| Compound | Space group | System | Method | Remark | Result | experiment |
|---|---|---|---|---|---|---|
| Hg2PdK3 | Immm | (0 1 1) slab | r²SCAN | perhaps lowered by a distortion | surface energy 0.12 J/m² | - |
| 4H-RuBaO3 | - | - | r²SCAN | - | volume 13.7 A^3/atom | RuBaO3 (R-3m): volume = 13.78 Å³/atom (diffraction) |
| Zr8Ge7WO32 | I-4 | - | r²SCAN | - | modulus of rigidity (G) 63 GPa; modulus of elasticity 174 GPa | - |
| Ti2AlCa3Si3O14F | P-1 | - | r²SCAN | - | modulus of rigidity (G) 77 GPa; modulus of elasticity 195 GPa | - |
| TlPd5Se | P4/mmm | - | r²SCAN | - | volume 16.9 A^3/atom | - |
| NaBaScSi2O7 | P21/m | - | r2SCAN+rVV10 | - | volume 13.2 A^3/atom | volume = 13.35 Å³/atom (diffraction) |
| BaLa2Ru | Pmmn | - | PBEsol | - | ΔEf -0.12 eV atom⁻¹ | - |
| SrPdCu | Imma | (211) surface | r²SCAN | - | surface energy 0.75 J/m² | - |
| α-W2GdKO8 | - | - | r2SCAN+U | - | crystal density 7.14 g/cm³; energy relative to competing phases -42 meV per atom | density = 7.27 g/cm³ (single crystal) |
| Al2GaTe3 | C2/m | - | DD-RSH-CAM with spin-orbit coupling | - | calculated excess of the smallest direct bandgap over the fundamental bandgap at the DD-RSH-CAM level 0.14 eV | - |
| Mn4FeGe | C2/m | - | r²SCAN | - | volume 13.5 A^3/atom | - |
| ErNaP2S6 | P-31c | - | r2SCAN+rVV10 | - | crystal density 3.22 g/cm³; energy relative to competing phases 37 meV per atom | - |
| NiFe3 | P4/mmm | - | r2SCAN, harmonic | - | r2SCAN-calculated lowest optical vibrational frequency at Γ (minus sign for imaginary modes) 173 cm^-1; largest vibrational wavenumber at the Brillouin-zone centre (r2SCAN, LO shift omitted) 305 cm^-1; min. cell-doubling phonon freq. (r2SCAN, imaginary as negative) -88 cm^-1; largest-magnitude imaginary frequency in the r2SCAN phonon spectrum (shown as negative, 0 if none) -88 cm^-1; maximum phonon frequency (r2SCAN) 311 cm^-1 | - |
| La2Cu2O5 | Pbam | - | r²SCAN | - | modulus of rigidity (G) 61 GPa; modulus of elasticity 159 GPa | - |
| YZrBi | I4/mmm | - | PBEsol | - | ΔEf -0.65 eV atom⁻¹ | - |
| Y3SiS2 | Immm | - | r2SCAN+rVV10 | - | crystal density 4.44 g/cm³; energy relative to competing phases -4 meV per atom; atomisation energy per atom 5.91 eV atom⁻¹; DOS(EF) 0.26 per eV per atom | - |
| cubic GeS | Fm-3m | - | r²SCAN | - | crystal density 4.43 g/cm³; atomisation energy per atom 3.54 eV atom⁻¹; DOS(EF) 0.003 per eV per atom | GeS (Pnma): cohesive energy = 715 kJ/mol (heats of formation); GeS (amorphous): density = 3.31 g/cm³ (freshly precipitated powder) |
| LaAgOS | P4/nmm | - | r²SCAN | - | shallow-donor binding energy in the hydrogenic effective-mass approximation 10.3 meV; effective donor Bohr radius aD 27.6 angstrom; ε_static (point-charge screening) 25.4 | - |
| SnFeAg2Se4 | I-4 | - | r²SCAN | - | modulus of rigidity (G) 14 GPa; modulus of elasticity 38 GPa | - |
| Mo4Ta3Ti2 | I4/mmm | (1 0 9) slab | LDA | - | WF 4.85 eV | - |
| LiNO2·H2O | P21/c | - | HSE06 | - | calculated VBM–CBM gap 4.79 eV | - |
| Zr5Ga3 | I4/mcm | (001) surface | r²SCAN | - | surface energy 1.74 J/m² | - |
| Be2ZnSe3 | Fdd2 | - | HSE06 | - | calculated VBM–CBM gap 3.51 eV | - |
| VSn4Ca7Se16 | C2/m | - | HSEsol | - | ΔEf -1.35 eV atom⁻¹ | - |